Simulation summary

- TiAl (#187), biaxial ε∥ = -0.8%, (11-20) plane: DFT-PBE (remark: without LO-TO splitting) top optical phonon 343 cm⁻¹
- NaZnHBr2 (Pmmm): RPBE computed band gap 1.75 eV
- delafossite CuAlO2 (R-3m), -1.6% biaxial strain in the (0001) plane: DFT-r2SCAN mean electron mass 0.72 electron masses
- Hf2ZrNbO8 (Pmm2): rSCAN (remark: doubtful) density of states within about 0.4 eV of the Fermi level 0.256 states/eV per atom
- CsPbBr2Cl (#123), biaxial ε∥ = -1%, (110) plane: PET-MAD-S 1.6 (machine-learned potential) lowest optical phonon at the zone centre (negative if imaginary) -26.10 cm⁻¹
- ScTaPd6 (#123), +3% uniaxial strain parallel to [001]: DFT-PBEsol lattice constant a 3.888 Å, lattice constant c 8.098 Å, density 11.72 g/cm³, mean distance to the nearest neighbour 2.749 Å, shortest distance from Sc to its first shell of neighbours 2.749 Å, longest distance from Sc to its first shell of neighbours 2.853 Å
- Ge3Sn (#160): rev-vdW-DF2 energy of formation 0.05 eV per atom
- MnAs2O6 (#162), -2.4% uniaxial strain parallel to [11-20]: SevenNet-0 (machine-learned potential) volume 10.9 Å³ per atom
- Ag6STeI2 (#5), -1.5% uniaxial strain parallel to [001]: DFT-PBE hole mass (harmonic mean over directions) 0.835 m_e, energy relative to the unstrained cell 0.313 meV/atom, uniaxial stress, positive in tension -0.259 GPa
- In7PAs6 (#146): GFN1-xTB (tight binding) lowest optical phonon at the zone centre (negative if imaginary) 33.74 cm⁻¹
- alpha-PbO, biaxial ε∥ = -1%, (001) plane: PET-OMat-S+D3(BJ) (machine-learned potential) energy relative to the unstrained cell 1.461 meV/atom, mean in-plane stress, positive in tension -1.194 GPa
- Hf4Ti3N7 (R-3m), +1.5% uniaxial strain along [0001]: MACE-MPA-0 (machine-learned potential) volume 10.9 Å³ per atom
- MgSnO2 (Imma), +1% uniaxial strain along [010]: PBE+D3(BJ) energy relative to the unstrained cell 1.060 meV/atom, uniaxial stress, positive in tension 2.068 GPa
- cubic PbTiO3, external pressure of 8 GPa: DFT-PBEsol (remark: without LO-TO splitting) top optical phonon 544 cm⁻¹ [observed: PbTiO3 (tetragonal, P4mm) at ambient pressure: highest zone-centre phonon 794 cm⁻¹ (single crystal, A1(LO3) mode, Raman)]
- rock-salt PbSe, biaxial ε∥ = +1%, (111) plane: DFT-PBEsol energy relative to the unstrained cell 1.231 meV/atom, mean in-plane stress, positive in tension 0.716 GPa
- delta-NbN: DFT-PBE volume 10.8 Å³ per atom [observed: volume 10.52 Å³/atom (diffraction)]
- InAl3S6 (#8): DFT-r2SCAN density 3.193 g/cm³, mean distance to the nearest neighbour 2.296 Å, lattice constant a 15.83 Å, lattice constant b 3.683 Å, lattice constant c 7.089 Å, β of the conventional cell 102.5 °
- Fe2P-type BaCl2: PBE+D3(BJ) lowest optical phonon at the zone centre (negative if imaginary) 39.02 cm⁻¹, mean electronic relative permittivity 3.297, long-wavelength refractive index (mean over directions) 1.816, birefringence (extraordinary less ordinary index) -0.024 [observed: BaCl2 (monoclinic): refractive index 1.7361 (single value)]
- La2RuMnO6 (#225): HSE03 net moment 0.33 μB per atom
- C4Si (R-3m): DFT-PBEsol shear modulus (Hill average) 271.2 GPa, Young's modulus (Hill average) 625.7 GPa, elastic constant C11 652.7 GPa, elastic constant C12 112.6 GPa, elastic constant C13 89.55 GPa
- Sn (#129): DFT-r2SCAN (remark: doubtful) density of states within about 0.4 eV of the Fermi level 0.548 states/eV per atom
- ilmenite-type ZnGeO3, external pressure of 4.5 GPa: DFT (LDA) volume 9.5 Å³ per atom
- SnWSe4, ultrathin sheet: DFT-PBEsol density of states within about 0.2 eV of the Fermi level 0.272 states/eV per atom
- orthorhombic NiGe (Pnma): DFT-r2SCAN density of states within about 0.2 eV of the Fermi level 0.265 states/eV per atom